Task: estimate the WC result for HfTiVN3 (P3m1) (+1.6% biaxial strain in the (0001) plane).
Answer: density of states N(E) averaged over approximately EF ± 0.2 eV 0.522 states/eV per atom, E(ε) − E(0) 7.124 meV per atom and mean in-plane stress (negative in compression) 6.966 GPa

Task: estimate the SCAN result for ordered In₀.₇₅Ga₀.₂₅ (Pm3̄m, No. 221) (on the lattice of Mg3Ga).
Answer: density of states N(E) averaged over approximately EF ± 0.2 eV 0.432 states/eV per atom and average band velocity magnitude at EF 11.96 10⁵ m/s

Task: estimate the PBEsol result for Mn2CoGa (F-43m) (+3.6% biaxial strain in the (001) plane) (remark: doubtful).
Answer: density of states N(E) averaged over approximately EF ± 0.2 eV 0.360 states/eV per atom, average band velocity magnitude at EF 1.658 10⁵ m/s, DOS spin polarization near EF 55.95 %, highest spin moment of any atom 2.725 Bohr magnetons, E(ε) − E(0) 21.08 meV per atom and mean in-plane stress (negative in compression) 8.170 GPa

Q: What does HSE06 give for Li2WOF5 (Cm)?
A: The density of states N(E) averaged over approximately EF ± 0.2 eV is 0.514 states/eV per atom.

Task: estimate the OFR2 result for intermetallic Ir₂CoGa (P4/mmm, No. 123) (remark: not the ground state).
Answer: density of states N(E) averaged over approximately EF ± 0.2 eV 1.215 states/eV per atom, average band velocity magnitude at EF 2.453 10⁵ m/s, DOS spin polarization near EF -31.63 % and highest spin moment of any atom 1.160 Bohr magnetons

Q: What does LDA give for scandium hafnium nitride (ScHfN₂) (P6₃/mmc, No. 194)?
A: The density of states N(E) averaged over approximately EF ± 0.2 eV is 0.269 states/eV per atom.

Task: estimate the vdW-DF2 result for Lu₄SnN₂S (P6̄m2, No. 187).
Answer: density of states N(E) averaged over approximately EF ± 0.2 eV 0.323 states/eV per atom

Q: What does MS2 give for intermetallic Ti₃Mo₂Pt (P4/mmm, No. 123) (at 2 GPa)?
A: The density of states N(E) averaged over approximately EF ± 0.2 eV is 1.008 states/eV per atom.

Q: What does OFR2 give for Ti₄GeC₂Sb (P6̄m2, No. 187)?
A: The density of states N(E) averaged over approximately EF ± 0.2 eV is 0.555 states/eV per atom.

Task: estimate the PBEsol result for intermetallic Ta₂V₃Cu (R3̄m, No. 166).
Answer: density of states N(E) averaged over approximately EF ± 0.2 eV 1.192 states/eV per atom, Hill-averaged shear modulus GH 81.93 GPa, Hill-averaged Young's modulus 217.3 GPa, elastic stiffness constant C11 303.8 GPa, elastic stiffness constant C12 158.8 GPa and elastic stiffness constant C13 144.8 GPa

Q: What does optB88-vdW give for intermetallic MnRh₂Al₃ (P4/mmm, No. 123) (-1.5% biaxial strain in the (001) plane)?
A: The density of states N(E) averaged over approximately EF ± 0.2 eV is 0.309 states/eV per atom, the DOS spin polarization near EF is -10.88 % and the highest spin moment of any atom is 2.389 Bohr magnetons.

Q: What does r²SCAN give for ordered LaIn₀.₅Ga₁.₅Al₂ (Amm2, No. 38)?
A: The density of states N(E) averaged over approximately EF ± 0.2 eV is 0.497 states/eV per atom.

Q: What does OFR2 give for InGa₃NAs₃ (Pm, No. 6)?
A: The density of states N(E) averaged over approximately EF ± 0.2 eV is 0.044 states/eV per atom.

Q: What does HSE06 give for CuAu-type InMg?
A: The density of states N(E) averaged over approximately EF ± 0.2 eV is 0.329 states/eV per atom.

Q: What does PBEsol give for intermetallic Rb₂HgBi (Cmcm, No. 63)?
A: The density of states N(E) averaged over approximately EF ± 0.2 eV is 0.590 states/eV per atom.

As measured, BaFe2Se4 (I4/m) has an ordered moment of 2.09 μB (for Fe, 2 K, neutron powder diffraction).
Q: What does r²SCAN give for barium iron selenide (BaFe₂Se₄) (I4/m, No. 87) (remark: not the ground state)?
A: The density of states N(E) averaged over approximately EF ± 0.2 eV is 0.428 states/eV per atom, the DOS spin polarization near EF is 91.88 % and the highest spin moment of any atom is 2.820 Bohr magnetons.

Task: estimate the TASK result for PtZnSi (P4/nmm).
Answer: density of states N(E) averaged over approximately EF ± 0.2 eV 0.312 states/eV per atom

Task: estimate the r²SCAN result for sodium silver indium selenide (Na₂AgInSe₂) (P6̄m2, No. 187) (on the lattice of Na2AgAuSe2).
Answer: density of states N(E) averaged over approximately EF ± 0.2 eV 0.262 states/eV per atom

Task: estimate the PBEsol result for ordered Cs₀.₅Rb₀.₅HgBi (P4mm, No. 99).
Answer: density of states N(E) averaged over approximately EF ± 0.2 eV 0.371 states/eV per atom, Hill-averaged shear modulus GH 6.40 GPa, Hill-averaged Young's modulus 16.82 GPa, elastic stiffness constant C11 25.77 GPa, elastic stiffness constant C12 7.73 GPa and elastic stiffness constant C13 12.01 GPa

Q: What does PBEsol+U give for scandium zinc oxide (Sc₃ZnO) (P6₃/m, No. 176)?
A: The density of states N(E) averaged over approximately EF ± 0.2 eV is 1.032 states/eV per atom.

Q: What does LDA give for MgGeSe₃ (R3̄, No. 148)?
A: The density of states N(E) averaged over approximately EF ± 0.2 eV is 0.101 states/eV per atom.

Q: What does HSEsol give for HfZrNbN2 (R3m)?
A: The density of states N(E) averaged over approximately EF ± 0.2 eV is 0.292 states/eV per atom.

Q: What does HSE06 give for intermetallic Co₂Ni₃Ag (P4/mmm, No. 123) (-0.75% biaxial strain in the (001) plane)?
A: The density of states N(E) averaged over approximately EF ± 0.2 eV is 0.364 states/eV per atom, the DOS spin polarization near EF is -39.24 %, the highest spin moment of any atom is 2.145 Bohr magnetons and the mean in-plane stress (negative in compression) is -5.216 GPa.

Q: What does r2SCAN+rVV10 give for intermetallic Mg₂CoZn₂Cu (C2/m, No. 12)?
A: The density of states N(E) averaged over approximately EF ± 0.2 eV is 0.402 states/eV per atom.